DFT results

## HfO2 (P4_2/nmc)
PBEsol results
remark: doubtful
ne − no: -0.105

## MoTiHf2O8 (P2)
CHGNet 0.3.0 (machine-learned potential) results
remark: without LO-TO splitting
maximum zone-center phonon frequency (no LO-TO splitting): 699 cm-1

## BaS2 (C2/c), under +6.75% shear between [100] and [010]
r2SCAN results
remark: doubtful
directionally averaged hole effective mass (harmonic mean): 1.455 m_0

## NbZrN2 (P3m1)
PBE results
V/N: 14.3 Å3/atom

## TiScN2 (P4mm)
PET-OMat-S (machine-learned potential) results
V/N: 10.5 Å3/atom

## Cr3VNaO8 (Cm)
PBE+U results
a: 12.07 Å
lattice constant b: 3.905 Å
cell parameter along the c axis: 6.457 Å
lattice parameter β (conventional cell): 106.8 degrees

## MoWS2Se2 (P3m1), +1% biaxial strain in (0001), no Poisson relaxation
optB88-vdW results
remark: doubtful: the k-points may have missed a band edge, or a crossing of bands
effective mass of electrons: 0.56 m_0

## TaSiC2 (P6_3mc)
r2SCAN results
lowest zone-center optical phonon frequency (negative if imaginary): 71.03 cm-1

## FePt3 (Pm-3m), in the unit cell of Ni3Fe
PBEsol results
magnetic moment per atom: 0.81 μ_B/atom
measured: unstrained FePt3 (disordered, Fm-3m): saturation moment per atom 1 μB (disordered by plastic deformation, 24.9 at.% Fe)

## In4PAs3 (I-42m)
LDA results
formation energy: -0.22 eV per atom

## In5GaN6 (P3m1), +1.5% biaxial strain in the (0001) plane
PBEsol results
V/N: 15.1 Å3/atom

## CoAuInBi (Pmn21)
PBEsol results
V/N: 19.9 Å3/atom

## Ba2TiPbO6 (Fm-3m)
PBE results
remark: doubtful
one-third of the trace of the high-frequency dielectric tensor: 6.345

## VZr (Pm-3m), +2.4% uniaxial strain along [001], other dimensions held
PBEsol results
average nearest-neighbour interatomic distance: 2.896 Å
minimum first-shell distance around V: 2.896 Å
first-shell V bond distance (max.): 2.896 Å

## SnSi3Ge4 (P-4m2)
PBEsol results
V/N: 23.0 Å3/atom

## Sn3CuAu2 (Cm), -1% (010) biaxial strain
PBEsol results
total energy per atom referenced to zero strain: 1.395 meV atom⁻¹
mean in-plane stress (negative in compression): -1.195 GPa

## ScKSiO4 (P6_3)
r2SCAN results
directionally averaged hole effective mass (harmonic mean): 2.751 m_0

## δ-PbCsI3
rSCAN results
remark: doubtful: it includes the strain energy of another functional's geometry
formation energy: -1.32 eV per atom
measured: formation enthalpy -538.9 kJ/mol (solution calorimetry in DMSO)

## GaCuF4 (R-3m)
PBE results
a: 3.677 Å
cell parameter along the c axis: 17.59 Å
crystallographic density Dx: 5.062 g/cc
average nearest-neighbour interatomic distance: 2.084 Å

## CaRh2 (Fd-3m), at 5 GPa
WC results
V/N: 16.8 Å3/atom

## Al3GaN4 (R-3m), -1.5% (11-20) biaxial strain
PBE results
cell parameter along the c axis: 28.15 Å
crystallographic density Dx: 5.025 g/cc
average nearest-neighbour interatomic distance: 2.021 Å
minimum first-shell distance around Al: 2.009 Å
first-shell Al bond distance (max.): 2.042 Å
εzz (z normal to the (11-20) plane): 0.507 %

## TiHfSr2O6 (Pmm2)
PBE results
crystallographic density Dx: 6.177 g/cc
average nearest-neighbour interatomic distance: 2.103 Å
a: 4.055 Å
lattice constant b: 8.016 Å
cell parameter along the c axis: 4.115 Å
mean bond length between the Sr site and its 4 nearest neighbours: 2.732 Å

## Mo2SeTe3 (P3m1), under an applied pressure of 1 GPa
rev-vdW-DF2 results
V/N: 23.5 Å3/atom

## ZrTa2TiSi4 (Pmmm)
PET-OMat-S (machine-learned potential) results
V/N: 16.2 Å3/atom